Computed values

Co<sub>4</sub>Ni<sub>3</sub>Pt (space group Pmm2), biaxially strained by +2% in the (010) plane; PBEsol+DMFT; largest local d moment surviving at long times in the paramagnet 1.260 μ_B; largest instantaneous d-electron local moment 1.754 μ_B; effective mass enhancement 2.717
Be<sub>4</sub>HgSe<sub>2</sub>Te<sub>3</sub> (space group R3m); MACE-MPA-0+D3(BJ) (machine-learned potential); bulk elastic modulus 62 GPa
Li<sub>14</sub>N<sub>6</sub>O<sub>3</sub>P<sub>2</sub> (space group P-3), biaxially strained by +1.2% in the (0001) plane; PBEsol; energy difference ΔE with respect to the unstrained lattice 1.207 meV atom⁻¹; mean in-plane stress (negative in compression) 2.249 GPa
Au6PbBi (space group Pmm2), on the lattice of Au6GaBi; AM05; DOS near E<sub>F</sub> (about ±0.2 eV) 0.294 states/eV per atom
AuMg<sub>3</sub>Si<sub>2</sub>Y<sub>3</sub> (space group P-62m); r2SCAN; lowest Γ-point phonon frequency excluding acoustic modes (imaginary reported as negative) 97.74 cm^-1
FrAg2CuSe2 (space group C2/m); GAM; formation energy per atom -0.39 eV/atom
NaBeSb (space group P4/nmm); PBE0; calculated E<sub>g</sub> (direct) 1.703 eV
F<sub>6</sub>PtZn (space group R-3); SevenNet-0 (machine-learned potential); average volume per atom 13.3 Å3/atom [measured: volume = 12.37 Å³/atom (diffraction)]
GeNi<sub>4</sub>Si (space group Pmn2<sub>1</sub>); HSE06; calculated energy band gap 0.00 eV
Cs<sub>3</sub>FPo (space group Pm-3m); HSE06; formation energy per atom -1.74 eV/atom
Ni<sub>5</sub>PdSi<sub>3</sub> (space group Amm2); r2SCAN; DOS near E<sub>F</sub> (about ±0.2 eV) 0.279 states/eV per atom
AgCo4 (space group I4/m); r2SCAN; DOS near E<sub>F</sub> (about ±0.2 eV) 0.784 states/eV per atom; spin polarization near E<sub>F</sub> -68.71 %; max. atomic spin moment m<sub>s</sub> 1.887 μ_B
CaO<sub>3</sub>Zn<sub>2</sub> (space group Immm); HSE06; D<sub>calc</sub> 5.233 g/cc; average distance from each atom to its closest neighbor 2.064 Å; unit-cell edge length a 3.168 Å; b lattice parameter 4.253 Å; c-axis length 10.30 Å; mean distance d<sub>avg</sub> of the 8 nearest atoms from the Ca site 2.575 Å
AuFe<sub>2</sub>Zr<sub>3</sub> (space group P4/mmm); PBEsol; bulk elastic modulus 159 GPa
Co<sub>2</sub>IrNb<sub>2</sub>Ru<sub>3</sub> (space group Pmm2), at a pressure of 10 GPa; r2SCAN; DOS near E<sub>F</sub> (about ±0.2 eV) 0.877 states/eV per atom
n-decane (C<sub>10</sub>H<sub>22</sub>); HSE06+D3; unit-cell edge length a 4.070 Å; b lattice parameter 4.565 Å; c-axis length 13.39 Å; D<sub>calc</sub> 0.993 g/cc; average distance from each atom to its closest neighbor 1.095 Å; shortest H–X distance (X in the first shell) 1.091 Å [measured: a = 4.174, b = 4.724, c = 13.507 Å (150 K, on the paper's own axes)]
Cd<sub>3</sub>Hg<sub>3</sub>Se<sub>5</sub>Te (space group C2/m); MACE-MPA-0 (machine-learned potential); formation energy per atom -0.24 eV/atom
Cu<sub>2</sub>Ga<sub>10</sub>MoW<sub>3</sub> (space group P4/mmm); PET-OMat-S (machine-learned potential); lowest Γ-point phonon frequency excluding acoustic modes (imaginary reported as negative) 44.78 cm^-1
AuLa (space group P6<sub>3</sub>/mmc), cell parameters taken from LaPt; LDA; DOS near E<sub>F</sub> (about ±0.2 eV) 1.209 states/eV per atom; average Fermi velocity 3.124 10⁵ m/s
BiLu<sub>2</sub>O<sub>2</sub> (space group I4/mmm), at a pressure of 4 GPa; PBEsol; DOS near E<sub>F</sub> (about ±0.2 eV) 0.109 states/eV per atom
C<sub>6</sub>Cs<sub>2</sub>N<sub>6</sub>Pt (space group P-31m); HSE06 (remark: doubtful); directional harmonic mean hole mass ⟨1/m<sub>h</sub>*⟩⁻¹ 5.367 m₀
AlIn<sub>3</sub>S<sub>4</sub> (space group C2/m), Cm chemical order, 50% hetero-pairs; r2SCAN (remark: doubtful: it includes the strain energy of another functional's geometry); relative energy E<sub>rel</sub> (reference: Pm ordering) -18.14 meV atom⁻¹
NbW2MoS8 (space group P3m1), +2.4% uniaxial strain along [1-100], other dimensions held; N12; DOS near E<sub>F</sub> (about ±0.4 eV) 0.203 states/eV per atom
BePPbSb (space group Cc); PET-MAD-S 1.6 (machine-learned potential); G<sub>VRH</sub> 31.17 GPa; VRH Young's modulus 78.95 GPa; VRH Poisson's ratio 0.266; aggregate compressional wave velocity V<sub>P</sub> 3.976 km s⁻¹; transverse wave speed c<sub>T</sub> in a polycrystalline solid 2.244 km s⁻¹; Debye temperature derived from elastic moduli 255.0 K
VZr<sub>3</sub> (space group Cmcm); r2SCAN; DOS near E<sub>F</sub> (about ±0.2 eV) 1.153 states/eV per atom
CO<sub>2</sub> (space group Pnma), at a pressure of 2 GPa; r²SCAN+D3(BJ); effective mass of electrons 0.92 m₀
AgAuHf<sub>2</sub> (space group Pmma); PBEsol; calculated energy band gap 0.00 eV
Cr<sub>2</sub>N<sub>4</sub>NbTi (space group P2/m), 120° spiral magnetic order; HSE06; max. atomic spin moment m<sub>s</sub> 2.573 μ_B
InSbTe<sub>4</sub> (space group P-1); r2SCAN; DOS near E<sub>F</sub> (about ±0.4 eV) 0.535 states/eV per atom
Ge<sub>6</sub>Pt<sub>7</sub>Zr<sub>4</sub> (space group Im-3m); PET-OMAD-S (machine-learned potential); aggregate compressional wave velocity V<sub>P</sub> 4.221 km s⁻¹; transverse wave speed c<sub>T</sub> in a polycrystalline solid 1.808 km s⁻¹; Debye temperature derived from elastic moduli 238.8 K
Ag4SiGeS6 (space group Cm), at 8 GPa; LDA (remark: doubtful); effective mass of electrons 0.45 m₀
Cd<sub>2</sub>HgTe<sub>3</sub> (space group P3m1); r2SCAN; bulk elastic modulus 40 GPa